{"formula": "Ba2MnSe6Ti", "sg": "P-3m1", "case": "(10-10)-oriented surface, 12.0 Å thick layer", "xc": "r2SCAN", "remark": "not the ground state", "work function φ [eV]": 4.16}
{"formula": "SnTe3", "sg": "P4/mmm", "case": "Bi substitutional on Sn, 1 out of 8", "xc": "WC", "average DOS within approximately ±0.4 eV of the Fermi level [states/eV per atom]": 0.463}
{"formula": "Hf3S2SeTe3", "case": "neutral Se-on-Te antisite in a sheet, 36-atom cell, from the pure elements", "xc": "r2SCAN+D3(BJ)", "formation energy E_f [eV]": -0.91}
{"formula": "hcp titanium", "case": "substitutional Ga dopant, Ga doping level: 2.08%", "xc": "r2SCAN", "lattice parameter along the a axis [Å]": 2.929, "unit cell dimension c [Å]": 4.635, "average distance from the dopant site to its 12 nearest neighbors [Å]": 2.864, "volumetric strain based on volume per atom [%]": -0.464}
{"formula": "Co3CuNb2", "sg": "Ama2", "case": "(110)-oriented surface, 8.5 Å thick layer", "xc": "HSE06", "average DOS within approximately ±0.2 eV of the Fermi level [states/eV per atom]": 0.429, "DOS spin polarization near E_F [%]": -3.99, "maximum site-projected spin moment [Bohr magnetons]": 2.171}
{"formula": "CaNa2O4Zn2", "sg": "C2/m", "case": "Au substitutional on Zn, 1 out of 6", "xc": "PBEsol", "calculated largest spacing between adjacent energy levels near the Fermi level [eV]": 2.154, "calculated energy separation between the highest filled and lowest empty states [eV]": 0.000}
{"formula": "gurimite (barium orthovanadate)", "case": "Rb substitutional on Ba (6-fold site), 1 out of 6", "xc": "ωB97X", "calculated largest spacing between adjacent energy levels near the Fermi level [eV]": 4.967, "calculated energy separation between the highest filled and lowest empty states [eV]": 0.000, "total spin magnetic moment of the cell [Bohr magnetons]": 1, "maximum site-projected spin moment [Bohr magnetons]": 0.376, "experimental value": "undoped Ba3V2O8 (R-3m): optical gap 3.57 eV (powder, diffuse reflectance edge)"}
{"formula": "H2SSeY2", "sg": "P-3m1", "xc": "HSE06", "calculated smallest valence-to-conduction band gap at the same k-point [eV]": 2.783, "hole conductivity effective mass (directional harmonic mean) [m_e]": 0.249}
{"formula": "Ga3N2P", "sg": "P3m1", "xc": "HSE06", "average DOS within approximately ±0.4 eV of the Fermi level [states/eV per atom]": 0.040}
{"formula": "Mg3Pt2PdGa3", "sg": "P-62m", "case": "(10-10) surface, 12.0 Å film", "xc": "r2SCAN", "work function φ [eV]": 3.99}
{"formula": "AuRuTa", "sg": "I4mm", "case": "(110)-oriented surface, 7.0 Å thick layer", "xc": "PBEsol", "E_surf [J m⁻²]": 2.09}
{"formula": "CaGeIr2Si", "sg": "I4mm", "case": "neutral Si on the Ge site, 25-site supercell, all Δμ = 0 relative to the elemental phases", "xc": "PBEsol", "formation energy E_f [eV]": -0.66}
{"formula": "FeRh2Se4", "sg": "P-1", "case": "Au substitutional on Fe, 1 out of 4", "xc": "r2SCAN", "remark": "doubtful: the moment doesn't fit the electron count, so bands are partly filled on this k-mesh", "total spin magnetic moment of the cell [Bohr magnetons]": 3.57, "maximum site-projected spin moment [Bohr magnetons]": 3.319}
{"formula": "PtS6Sn2", "sg": "C2/m", "case": "two-dimensional (2D) nanosheet, 2 ML", "xc": "HSE06@PBE", "calculated smallest valence-to-conduction band gap at the same k-point [eV]": 2.545}
{"formula": "BaCu2O2", "sg": "I4_1/amd", "case": "Zn substitutional on Cu, 1 out of 12", "xc": "DD-PBE0", "remark": "doubtful: the moment doesn't fit the electron count, so bands are partly filled on this k-mesh", "calculated largest spacing between adjacent energy levels near the Fermi level [eV]": 2.091, "calculated energy separation between the highest filled and lowest empty states [eV]": 0.000, "total spin magnetic moment of the cell [Bohr magnetons]": 0.750, "maximum site-projected spin moment [Bohr magnetons]": 0.081}
{"formula": "Hf5S5Se3Te2", "sg": "Cm", "xc": "r2SCANh", "calculated largest spacing between adjacent energy levels near the Fermi level [eV]": 0.729, "calculated energy separation between the highest filled and lowest empty states [eV]": 0.729}